Calculated properties

Within GGA-PBEsol, AgCu2Al4 [Cmmm] is found to have a density of states within about 0.2 eV of the Fermi energy of 0.303 states/eV per atom, a modulus of rigidity (Hill average) of 15.15 GPa, a Hill-averaged Young's modulus of 43.39 GPa, a Hill-averaged Poisson ratio of 0.432, a longitudinal acoustic velocity (polycrystalline average) of 4.857 km s⁻¹ and a transverse wave speed cT in a polycrystalline solid of 1.677 km s⁻¹.
Within rVV10, Ag2CuAl6 [P-3m1, no. 164] is found to have a density of states within about 0.2 eV of the Fermi energy of 0.307 states/eV per atom.
Within HSE06, Hf4AsSnN2 [P-6m2] (on the lattice of Hf4AuSnN2) is found to have a density of states within about 0.2 eV of the Fermi energy of 0.329 states/eV per atom.
Y2Rh2Cu [Immm, no. 71] was studied in AM05, where its density of states within about 0.2 eV of the Fermi energy equals 0.556 states/eV per atom.
CuSnS3 [R-3, no. 148] (-2.25% strain along the [0001] axis, no transverse cell relaxation) was studied in rVV10, where its density of states within about 0.2 eV of the Fermi energy equals 0.813 states/eV per atom, its energy relative to the unstrained structure equals 1.268 meV per atom and its uniaxial stress (tension positive) equals -0.881 GPa.
Experimentally, unstrained Nb (Im-3m) has a plasma energy of 7.21 eV (from infrared Drude fit, optical) and a product of resistivity and mean free path of 3.72 10⁻¹⁶ Ω m² (the material constant of Mayadas et al.). Nb [Im-3m, no. 229] ((001) biaxial strain, ε∥ = +2%, ε⊥ = 0) was studied in SG4, where its density of states within about 0.2 eV of the Fermi energy equals 1.571 states/eV per atom, its Fermi-surface average of vF equals 5.402 10⁵ m/s, its Drude plasma energy ħω_p averaged over directions equals 9.010 eV, its intraband plasma energy for polarisation parallel to the basal plane equals 8.946 eV, its intraband plasma frequency ωp (E ∥ c) equals 9.137 eV and its product of resistivity and electron mean free path, averaged over directions equals 3.981 10⁻¹⁶ Ω m².
Within GGA-PBEsol, PtAu2 [P-3m1] is found to have a density of states within about 0.2 eV of the Fermi energy of 0.405 states/eV per atom and a Fermi-surface average of vF of 8.328 10⁵ m/s.
Si2Se [Cmcm, no. 63] (pressurized to 2 GPa) was studied in vdW-DF-C09, where its density of states within about 0.2 eV of the Fermi energy equals 0.046 states/eV per atom.
ScTa5 [P-62m, no. 189] was studied in M06-SX, where its density of states within about 0.2 eV of the Fermi energy equals 0.516 states/eV per atom.
In2Ga2N3Sb [R3m, no. 160] was studied in GGA-PBEsol, where its density of states within about 0.2 eV of the Fermi energy equals 0.198 states/eV per atom, its modulus of rigidity (Hill average) equals 27.68 GPa, its Hill-averaged Young's modulus equals 75.69 GPa, its elastic constant C11 equals 133.3 GPa, its elastic constant C12 equals 65.18 GPa and its elastic constant C13 equals 75.59 GPa.
Ti2PdFeZn2In2 [P-4m2, no. 115] was studied in PBEsol+SOC, where its density of states within about 0.2 eV of the Fermi energy equals 0.395 states/eV per atom, its maximum local spin moment equals 1.791 Bohr magnetons and its magnitude of the largest atomic orbital magnetic moment equals 0.052 Bohr magnetons.
Within r²SCAN+SOC, YAu2Si2 [I4/mmm] is found to have a density of states within about 0.2 eV of the Fermi energy of 0.232 states/eV per atom.
Within HSE06, LaZrCo2 [P4/mmm, no. 123] is found to have a density of states within about 0.2 eV of the Fermi energy of 0.583 states/eV per atom, a modulus of rigidity (Hill average) of 37.93 GPa, a Hill-averaged Young's modulus of 101.9 GPa, an elastic constant C11 of 173.3 GPa, an elastic constant C12 of 72.46 GPa and an elastic constant C13 of 68.45 GPa.
CuNiSn [P4/nmm, no. 129] was studied in GGA-PBEsol, where its density of states within about 0.2 eV of the Fermi energy equals 0.563 states/eV per atom, its modulus of rigidity (Hill average) equals 40.48 GPa, its Hill-averaged Young's modulus equals 109.7 GPa, its elastic constant C11 equals 166.7 GPa, its elastic constant C12 equals 96.14 GPa and its elastic constant C13 equals 97.08 GPa.
W2Ru3Al [P4/mmm, no. 123] (using the Ti2Ru3Al cell parameters) was studied in MS2, where its density of states within about 0.2 eV of the Fermi energy equals 0.994 states/eV per atom.
Within r²SCAN, Ba2Zn4Bi3P [C222] (+3% biaxial strain in the (001) plane, other dimensions held) (remark: doubtful) is found to have a density of states within about 0.2 eV of the Fermi energy of 0.243 states/eV per atom and an energy relative to the unstrained structure of 15.95 meV per atom.
VPd6In [P4/mmm, no. 123] was studied in SCAN, where its density of states within about 0.2 eV of the Fermi energy equals 0.643 states/eV per atom, its DOS spin polarization near EF equals 34.77 % and its maximum local spin moment equals 1.388 Bohr magnetons.
NiAl4 [R-3m, no. 166] was studied in rev-vdW-DF2, where its density of states within about 0.2 eV of the Fermi energy equals 0.429 states/eV per atom.
VTi3 [Fm-3m, no. 225] was studied in vdW-DF2 (remark: doubtful), where its density of states within about 0.2 eV of the Fermi energy equals 1.925 states/eV per atom, its Fermi-surface average of vF equals 2.439 10⁵ m/s, its DOS spin polarization near EF equals -16.93 % and its maximum local spin moment equals 1.231 Bohr magnetons.
HfRu2As2 [I4/mmm, no. 139] (using the HfRu2P2 cell parameters) was studied in HSE06, where its density of states within about 0.2 eV of the Fermi energy equals 0.271 states/eV per atom.
V3Zn [Cmmm] was studied in r²SCAN, where its density of states within about 0.2 eV of the Fermi energy equals 0.957 states/eV per atom, its Fermi-surface average of vF equals 3.257 10⁵ m/s, its Drude plasma energy ħω_p averaged over directions equals 5.202 eV and its product of resistivity and electron mean free path, averaged over directions equals 7.946 10⁻¹⁶ Ω m².
Ba2BiO6 [Fm-3m, no. 225] was studied in r²SCAN+rVV10 (remark: doubtful: a missing or small moment may come from starting with too little spin, or none), where its density of states within about 0.2 eV of the Fermi energy equals 1.314 states/eV per atom.
Within revTPSS, SrNi3Si2 [P6/mmm, no. 191] is found to have a density of states within about 0.2 eV of the Fermi energy of 0.672 states/eV per atom.
Rh2PtCu3 [Amm2, no. 38] was studied in SOGGA11, where its density of states within about 0.2 eV of the Fermi energy equals 1.274 states/eV per atom.